- GeSi2 [C2/m], +2.4% uniaxial strain along [100]: DFT-PBEsol (remark: without LO-TO splitting) highest zone-center phonon frequency 484 cm-1
- Sr-Pd-In compound Sr2Pd2In [C2/c], +1.6% uniaxial strain along [001]: DFT-r2SCAN density of states within about 0.2 eV of the Fermi level 0.384 states/eV per atom
- LiBiGe2O6 [P4/mmm]: DFT (LDA) calculated smallest direct gap 1.463 eV
- TlGa3AlAs5 [R3m]: GFN1-xTB (tight binding) shear modulus (Hill average) 22.62 GPa, Young's modulus (Hill average) 58.93 GPa, elastic constant C11 83.13 GPa, elastic constant C12 34.61 GPa, elastic constant C13 29.33 GPa, elastic constant C33 95.21 GPa
- NaBi [P4/mmm], at 1 GPa: DFT-PBEsol change in volume -2.932 %
- Ir6TaGeSi [P-6]: DFT-r2SCAN calculated band gap 0.00 eV
- Pd2CrNiO4 [P2/m]: SevenNet-0 (machine-learned potential) bulk modulus 112 GPa
- tetragonal lead titanate [P4mm]: GW (G0W0 from LDA) calculated band gap 3.20 eV
- Sn3Ge13 (tin germanide) [P3m1]: DFT-PBE volume 26.2 Å³/atom
- TiWO5 (titanium tungsten oxide) [Pm], +1% biaxial strain in the (001) plane: DFT-PBEsol calculated smallest direct gap 1.562 eV
- ScBSb2 [Cm]: MACE-MPA-0 (machine-learned potential) bulk modulus 42 GPa
- LaYAl2O6 [R32]: DFT-PBEsol lattice constant a 5.309 Å, lattice constant c 12.85 Å, density 5.998 g/cm³, mean distance to the nearest neighbour 1.983 Å, shortest distance from La to its first shell of neighbours 2.392 Å, longest distance from La to its first shell of neighbours 2.392 Å
- Te2SeO9 [P-3m1], at 8 GPa: DFT-PBE (remark: doubtful) density of states within about 0.4 eV of the Fermi level 0.288 states/eV per atom
- AlB4N3As2 [Cm]: GFN1-xTB (tight binding) (remark: doubtful: it relaxed to a cell whose proportions differ from the given one's by over 8%) volume 12.2 Å³/atom
- Pd2Ni2GeSi3 [Pm]: DFT-PBE lattice constant a 5.451 Å, lattice constant b 3.427 Å, lattice constant c 6.006 Å, density 7.209 g/cm³, mean distance to the nearest neighbour 2.359 Å, β of the conventional cell 90.31 °
- Au3CuSn4 [P2/m]: DFT-r2SCAN density of states within about 0.2 eV of the Fermi level 0.321 states/eV per atom
- cadmium oxide (CdO) [P4/nmm]: PBEsol+D3(BJ) volume 12.5 Å³/atom; vs experimental value: CdO (Fm-3m): volume = 12.94 Å³/atom (diffraction)
- lutetium tantalate (LuTaO4) [P-4m2]: WC (remark: doubtful: it includes the strain energy of another functional's geometry) formation energy -3.13 eV/atom
- Pt5B (platinum boride) [I4/mmm]: DFT-PBE formation energy -0.02 eV/atom
- Ga5P4As [R3m]: DFT-PBEsol (remark: doubtful: it includes the strain energy of another functional's geometry) formation energy -0.37 eV/atom
- Si2GeN4 [P21/m]: DFT-PBE hole mass (harmonic mean over directions) 1.103 m_e
- Ag2As2SnS6 [P-3]: DFT-PBE density 4.171 g/cm³, mean distance to the nearest neighbour 2.366 Å, lattice constant a 6.482 Å, lattice constant c 7.403 Å, mean distance from the Ag site to its 7 nearest neighbours 3.132 Å
- MgHgI4 (magnesium mercury iodide) [P-4m2]: r²SCAN+rVV10 volume 40.1 Å³/atom
- Ga3P2As [Imm2]: DFT-PBEsol calculated smallest direct gap 1.298 eV
- potassium hexafluoropalladate(IV) (K2PdF6) [Fm-3m]: DFT-r2SCAN (remark: without LO-TO splitting) highest zone-center phonon frequency 608 cm-1
- Ti3SeS2 [P-6m2], +1% uniaxial strain along [0001]: DFT-PBEsol (remark: doubtful) density of states within about 0.2 eV of the Fermi level 0.198 states/eV per atom
- Ge3SSe2 [Immm]: DFT-PBEsol formation energy -0.26 eV/atom
- Pd-Co-Ni compound PdCo2Ni [P4/mmm]: WC calculated band gap 0.00 eV
- BaMg3Al2Nb2O12 [I4mm]: DFT-PBEsol volume 12.5 Å³/atom
- Au2CuInBi [P3m1]: DFT-PBE volume 21.8 Å³/atom
- TiSi3O8 [C2/m]: DFT-PBE lowest optical phonon at the zone centre (negative if imaginary) 125.6 cm⁻¹, mean electronic relative permittivity 4.587
- hcp osmium: DFT (LDA) (remark: without LO-TO splitting) highest zone-center phonon frequency 225 cm-1